{"formula": "B₆LiSi", "sg": "Cmce, no. 64", "case": "gap: HSE06, wavelength: 350, thickness: 500", "xc": "r²SCAN+rVV10 with independent particles and HSE06's gap, at long wavelengths", "independent-particle refractive index in the long-wavelength limit": 2.79, "zero-frequency birefringence at the independent-particle level": 0.021}
{"formula": "CaMgMn₂O₄", "sg": "Pmn2₁, no. 31", "xc": "derived from displacements and Berry phases for the dielectric response (r²SCAN)", "average frequency of the IR-active modes [cm-1]": 375}
{"formula": "LiGa6Si", "sg": "Imm2", "xc": "AMSET without the carriers' screening of phonons (r²SCAN's bands fitted to HSE06's, with spin-orbit coupling)", "ratio of POP to total scattering rate for holes in the pristine crystal at T = 900 K [%]": 90, "AMSET peak σS² along the most favorable axis divided by σS² along the least favorable axis at equal p-type doping and 900 K": 1.8, "peak thermoelectric power factor (PF) for holes along the most favorable axis calculated with AMSET at 900 K [μW/(cm K²)]": 66.7, "AMSET electrical conductivity at 900 K for a hole concentration of 10¹⁹ cm⁻³ [S/cm]": 88, "AMSET-calculated mobility at 900 K for a hole concentration of 10¹⁹ cm⁻³ [cm²/(V s)]": 55}
{"formula": "Na5Sb", "sg": "Pmmn", "xc": "r²SCAN, from the optical spectrum", "intraband plasma energy ħω_p [eV]": 1.67}
{"formula": "Na6AlAs3", "sg": "P63/m", "xc": "r2SCAN", "bulk modulus K [GPa]": 26}
{"formula": "Be₃O₄Sr", "sg": "P6̄2c, no. 190", "xc": "r2SCAN", "cell volume per atom [Å³/atom]": 10.2, "lab value": "volume = 10.21 Å³/atom (diffraction)"}
{"formula": "Ba₂Cl₆Fe₄O₁₀PbSr₄", "sg": "P4/mmm, no. 123", "case": "(001) surface", "xc": "r²SCAN+U", "surface energy per unit area [J m⁻²]": 0.03}
{"formula": "hexagonal perovskite barium nickelate", "case": "temperature: 600, bands: hse06, carriers: electrons, doping: 19", "xc": "r²SCAN's bands fitted to HSE06's (with spin-orbit coupling)", "SOC-included HSE06 gap of the input bands [eV]": 3.20}
{"formula": "Cr₂O₅Sr₃", "sg": "Immm, no. 71", "xc": "r2SCAN", "calculated density [g/cc]": 5.20, "energy relative to competing phases [meV/atom]": 17, "cohesive energy Ec [eV/atom]": 5.28}
{"formula": "InPSi₂", "sg": "P2₁, no. 4", "xc": "r²SCAN+rVV10", "E_f [eV/atom]": -0.08}
{"formula": "Ir₃O₈Ti", "sg": "Immm, no. 71", "case": "double counting: following, bands: r2scan, kelvin: 600", "xc": "r²SCAN+DMFT at 600 K", "resistivity change with the assumed scattering rate scaled by 0.1 [%]": 88}
{"formula": "Mn2Al15C8", "sg": "P2/c", "xc": "r2SCAN", "cell volume per atom [Å³/atom]": 12.5}
{"formula": "YGeTe4", "sg": "P4/nmm", "xc": "r²SCAN, from the Fermi surface", "average Drude plasma frequency [eV]": 4.77}
{"formula": "LuSc₆Se₈", "sg": "P6₃mc, no. 186", "xc": "r2SCAN", "cell volume per atom [Å³/atom]": 22.0}
{"formula": "TlSe (thallium monoselenide)", "sg": "Fm3̄m, no. 225", "xc": "r2SCAN", "root mean square Fermi velocity [10⁵ m/s]": 8.43, "Drude plasma frequency for E ∥ a [eV]": 6.13, "plasma frequency along the b axis [eV]": 6.13, "c-axis plasma frequency [eV]": 6.13}
{"formula": "MgFeGe(PO4)3", "sg": "R3c", "xc": "r²SCAN+U", "calculated density [g/cc]": 3.48, "energy relative to competing phases [meV/atom]": 28}